[DFT (LDA)] PbLiH3 (No. 221): volume per atom = 10 Å³/atom
[PET-OMat-S (machine-learned potential)] CuVCl2F (No. 12), P = 4.5 GPa: volume per atom = 17 Å³/atom
[DFT-PBEsol] wurtzite CdS (P63mc), +1% uniaxial strain along [11-20]: volume per atom = 25 Å³/atom; vs measured: unstrained CdS (P63mc): volume 25.12 Å³/atom (diffraction)
[DFT-PBEsol] L12 Fe3Pd (No. 221): volume per atom = 12 Å³/atom; vs measured: volume 13.91 Å³/atom (diffraction)
[DFT-r2SCAN] In2GaAs3 (No. 156): volume per atom = 27 Å³/atom
[PET-OMAD-S (machine-learned potential)] Ca3AsSb (No. 25), +2% (001) biaxial strain: volume per atom = 36 Å³/atom
[PBE+D3(BJ)] 3R-WS2: volume per atom = 17 Å³/atom; vs measured: volume 17.74 Å³/atom (diffraction)
[DFT-PBEsol] Ba5As3H (P63/mcm): volume per atom = 32 Å³/atom
[PET-OMAD-S (machine-learned potential)] ZrHf3S8 (No. 121): volume per atom = 20 Å³/atom
[DFT (LDA)] PbTiCl6 (Pmma): volume per atom = 24 Å³/atom
[DFT-PBEsol] Co5NbTa2Ti2 (No. 123), -3% (110) biaxial strain: volume per atom = 13 Å³/atom
[DFT-PBEsol] TiHfPb2O6 (No. 25), -0.5% (100) biaxial strain: volume per atom = 13 Å³/atom
[DFT-PBE] InAuSeTe (No. 160): volume per atom = 32 Å³/atom
[SevenNet-0+D3(BJ) (machine-learned potential)] B2NP (Pmm2), at 0.5 GPa (remark: doubtful: it relaxed to a cell whose proportions differ from the given one's by over 8%): volume per atom = 12 Å³/atom
[DFT-PBEsol] VSi (No. 65): volume per atom = 13 Å³/atom
[DFT-PBEsol] Sn2GeSiO8 (No. 35): volume per atom = 10 Å³/atom
[DFT-PBEsol] Zr2NbSiO8 (No. 82): volume per atom = 10 Å³/atom
[DFT-PBE] Ba2LaRuO6 (R-3), at 10 GPa: volume per atom = 15 Å³/atom; vs measured: Ba2LaRuO6 (P-1) at ambient pressure: volume 15.59 Å³/atom (diffraction)
[PET-OMat-S (machine-learned potential)] NaV2O5 (Pmmn), at 12 GPa: volume per atom = 10 Å³/atom; vs measured: NaV2O5 (Pmmn) at ambient pressure: volume 12.12 Å³/atom (diffraction)
[SevenNet-0 (machine-learned potential)] NiP2O6 (No. 162) (remark: not the ground state): volume per atom = 9 Å³/atom
[DFT-r2SCAN] tetragonal TiPbO3: volume per atom = 13 Å³/atom; vs measured: volume 12.66 Å³/atom (90 K, diffraction)
[rVV10] Sn2MoSe6 (No. 12) (remark: not the ground state): volume per atom = 25 Å³/atom
[DFT (LDA)] ZrTi3Si4 (Pm), -3.6% uniaxial strain along [100]: volume per atom = 15 Å³/atom
[GFN1-xTB (tight binding)] WSSe (No. 8), +0.8% (100) biaxial strain: volume per atom = 18 Å³/atom
[DFT-r2SCAN] BiPbSbTe4 (No. 119): volume per atom = 36 Å³/atom
[DFT-PBE] BaYSiH (P-6m2): volume per atom = 25 Å³/atom
[PET-MAD-S 1.6 (machine-learned potential)] Ta2AsP (No. 44), uniaxial strain ε = +0.75% along [100]: volume per atom = 17 Å³/atom
[DFT (LDA)] galena (PbS): volume per atom = 24 Å³/atom; vs measured: volume 25.86 Å³/atom (120 K, diffraction)
[CHGNet 0.3.0 (machine-learned potential)] In2S3 (No. 148): volume per atom = 24 Å³/atom; vs measured: In2S3 (R-3c): volume 21.83 Å³/atom (diffraction)
[rev-vdW-DF2] FeSe (No. 67), +0.5% (001) biaxial strain: volume per atom = 18 Å³/atom; vs measured: unstrained FeSe (P4/nmm): volume 19.68 Å³/atom (293 K, diffraction)
[PBE+D3(BJ)] BiSbSe2Te (No. 160): volume per atom = 29 Å³/atom
[DFT-PBEsol] ZnCdF4 (No. 65), P = 6 GPa: volume per atom = 13 Å³/atom